First-principles data

## Y10CdAg (space group I4/mmm)
vdW-DF3-opt1 results
formation energy: -0.1 eV/atom

## ilmenite-type CoTiO₃
r²SCAN results
formation energy: -2.5 eV/atom
experiment: formation enthalpy = -1208 kJ/mol (298 K, Kubaschewski's thermochemical tables)

## YBiO₄ (space group No. 13)
GGA-PBEsol results
formation energy: -2.1 eV/atom

## LaRh₄Sn₆ (space group No. 121)
HSE results
remark: doubtful: it includes the strain energy of another functional's geometry
formation energy: -0.8 eV/atom

## VSn2Se6 (space group P-31m)
r²SCAN+D3(BJ) results
formation energy: -0.5 eV/atom

## Pt₂Ni₁₂Si₇ (space group No. 174)
GGA-PBEsol results
formation energy: -0.6 eV/atom

## RuFeIrSi (space group No. 216)
r²SCAN+rVV10 results
remark: doubtful: it includes the strain energy of another functional's geometry
formation energy: -0.4 eV/atom

## YAu3Ga2 (space group C2/m)
GGA-PBEsol results
formation energy: -0.6 eV/atom

## LaLu5N6 (space group C2/m)
HSE results
remark: doubtful: it includes the strain energy of another functional's geometry
formation energy: -1.8 eV/atom

## LiVTiSe4 (space group Cm)
HSE results
remark: doubtful: it includes the strain energy of another functional's geometry
formation energy: -1.3 eV/atom

## NiAlS2 (space group I-42d)
GGA-PBEsol results
formation energy: -0.7 eV/atom

## ScAlO₃ perovskite (space group No. 62)
DFT-LDA results
remark: doubtful: it includes the strain energy of another functional's geometry
formation energy: -3.7 eV/atom

## Ni10As2TeSe3 (space group Amm2)
r²SCAN+D3(BJ) results
formation energy: -0.3 eV/atom

## ZrTi₂Se₆ (space group No. 12)
vdW-DF3-opt1 results
remark: doubtful: it includes the strain energy of another functional's geometry
formation energy: -1.2 eV/atom

## TaRhNi₄ (space group No. 216)
rMS-RPBEl results
formation energy: -0.3 eV/atom

## Ca₄Zn₃Sn (space group No. 166)
r²SCAN results
formation energy: -0.4 eV/atom

## cubic Cs₂AgBiBr₆
PBEsol+D3 results
remark: doubtful: it includes the strain energy of another functional's geometry
formation energy: -1.4 eV/atom

## MgBeSi2AsP3 (space group P1)
GGA-PBEsol results
formation energy: -0.3 eV/atom

## VTaCSe₂ (space group No. 156), two-dimensional crystal, thickness 1 layer
r²SCAN+D3(BJ) results
formation energy: -0.8 eV/atom

## Ti3Au4Al (space group I4/mmm)
GGA-PBEsol results
formation energy: -0.4 eV/atom

## Ti5Ni3 (space group P4/mmm)
HSE results
remark: doubtful: it includes the strain energy of another functional's geometry
formation energy: -0.3 eV/atom

## CsRbCd8P4Bi2 (space group C2/m)
GGA-PBEsol results
formation energy: -0.1 eV/atom

## Co₂Ga₂Ge (space group No. 164)
OFR2 results
remark: doubtful: it includes the strain energy of another functional's geometry
formation energy: -0.3 eV/atom

## L21 TiCu₂Al
r²SCAN results
formation energy: -0.3 eV/atom

## ScPdAg (space group Cmcm)
GGA-PBEsol results
formation energy: -0.6 eV/atom

## Ti₂Ru₃Ni₂Al₃ (space group No. 99)
GGA-PBEsol results
formation energy: -0.7 eV/atom

## FrLiAg2S2 (space group C2/m)
HSE results
formation energy: -0.7 eV/atom

## WCoGe (space group P-62m)
GGA-PBEsol results
formation energy: 0.0 eV/atom

## InGa₃Al₈As₁₂ (space group No. 8)
r²SCAN-L results
remark: doubtful: it includes the strain energy of another functional's geometry
formation energy: -0.5 eV/atom

## Tl₂WCl₄Br₂ (space group No. 12)
MS0 results
remark: doubtful: it includes the strain energy of another functional's geometry
formation energy: -0.8 eV/atom

## LuAlH₄F₂ (space group No. 139)
GGA-PBEsol results
formation energy: -1.3 eV/atom

## Y₃PtZn₃Si₂ (space group No. 189)
HSE results
remark: doubtful: it includes the strain energy of another functional's geometry
formation energy: -0.9 eV/atom